{"compound": "ordered In0.8Al0.2N", "space_group": "Cm, #8", "method": "DFT-HSE06", "E_form [eV atom⁻¹]": -0.19}
{"compound": "Ti2Pt2Pd", "space_group": "P4/mbm", "system": "(100) surface, 7.3 Å film", "method": "MACE-MPA-0 (machine-learned potential)", "surface energy [J/m^2]": 2.01}
{"compound": "LaCu3S3", "space_group": "R-3, #148", "system": "Sc_La center, 1 in 4", "method": "DFT-r2SCAN", "calculated max. energy gap near EF [eV]": 1.319, "calculated E_LUMO − E_HOMO [eV]": 1.319}
{"compound": "Li2ZnSnSe4", "space_group": "Pc, #7", "system": "Pb_Li center (site 1 of 2), 1 in 8", "method": "DFT-PBEsol", "remark": "doubtful", "M_tot per cell [Bohr magnetons]": 0.287, "largest on-site spin moment [Bohr magnetons]": 0.042}
{"compound": "CoPt (101) surface", "space_group": "P4/nmm, #129", "system": "10.0 Å film", "method": "DFT-HSE06", "remark": "doubtful: the cells may be in different spin or electronic states, so their differences needn't come from the stated change", "magnetization M [μB/atom]": 1.22}
{"compound": "Ti3Ta2NbGeSi2", "space_group": "Amm2, #38", "method": "DFT-r2SCAN", "cell volume per atom [Å^3/atom]": 15.9}
{"compound": "lutetium orthovanadate", "space_group": "C2/c, #15", "method": "DD-r²SCANH", "calculated max. energy gap near EF [eV]": 4.611, "calculated E_LUMO − E_HOMO [eV]": 4.611, "experiment": "LuVO4 (I41/amd): band gap = 3.76 eV (optical absorption)"}
{"compound": "strontium digermanide", "space_group": "Pnma, #62", "system": "neutral Vac_Ge center (site 3 of 3), 24-atom cell", "method": "r²SCANh", "remark": "doubtful", "calculated max. energy gap near EF [eV]": 0.334, "calculated E_LUMO − E_HOMO [eV]": 0.334}